First-principles data

When 4H-SiC is calculated with DFT-r2SCAN (remark: doubtful: it includes the strain energy of another functional's geometry), the formation enthalpy is -0.36 eV per atom. When it is measured, the formation enthalpy is -66.6 kJ/mol, or -0.345 eV/atom (4H).

When Cr substituting for Fe in L12 Ni3Fe (space group Pm-3m) (1 in 8) is calculated with DFT-PBE, the average DOS within approximately ±0.4 eV of the Fermi level is 0.934 states/eV per atom, the spin polarization ratio near the Fermi energy is -40.16 %, the total spin moment per cell is 36.73 Bohr magnetons and the largest single-site spin moment (m_max) is 2.955 Bohr magnetons.

We ran DFT-PBE on neutral O_i in MoSi2-type Hf2Cu (27-atom cell) and found that its average DOS within approximately ±0.4 eV of the Fermi level is 0.556 states/eV per atom.

We ran DFT-r2SCAN on Zr_Bi (site 1 of 2) in a sheet of Bi2InSbTe6 (1 in 4) (remark: doubtful) and found that its total spin moment per cell is 0.333 Bohr magnetons and its largest single-site spin moment (m_max) is 0.091 Bohr magnetons.

When Zr2NbN3 (zirconium niobium nitride) (space group P-3m1) is calculated with DFT-PBE, the V/N is 11.7 Å3/atom.

When the Fe-Co-Pd-Ni compound Fe3CoPdNi (space group Amm2) is calculated with DFT-r2SCAN, the average DOS within approximately ±0.4 eV of the Fermi level is 0.738 states/eV per atom, the spin polarization ratio near the Fermi energy is -66.14 % and the largest single-site spin moment (m_max) is 3.058 Bohr magnetons.

We ran DFT-PBE on Zn_In (site 2 of 2) in ScInN2 (scandium indium nitride) (space group P-3m1) (1 in 9) and found that its cell parameter a is 3.254 Å, its unit-cell parameter c is 15.91 Å, its average of the 6 shortest interatomic distances from the doping site is 2.318 Å and its per-atom volume change ΔV/V_0 is -0.927 %.

When TiMo2SiC4 (space group P3m1) is calculated with DFT-r2SCAN, the cell parameter a is 3.197 Å and the unit-cell parameter c is 22.14 Å.

When TiPtSiGe (100) (space group Pmn21) (7.3 Å film) is calculated with PET-OMAD-S (machine-learned potential), the γ_surf is 1.60 J/m2.

When pyrite PdSe2 (001) (6.2 Å film) is calculated with DFT-PBEsol, the electron work function is 5.03 eV. Measurements on PdSe2 (puckered pentagonal layered, Pbca) find a work function of 4.88 eV (film, 20 layers, Kelvin probe force microscopy).

We ran DFT-PBE on the (001) surface of WGe2 (space group I4/mmm) (12.3 Å film) and found that its average DOS within approximately ±0.2 eV of the Fermi level is 0.754 states/eV per atom.

We ran SevenNet-0 (machine-learned potential) on CaBeTiPb2 (space group P4/nmm) and found that its V/N is 23.3 Å3/atom.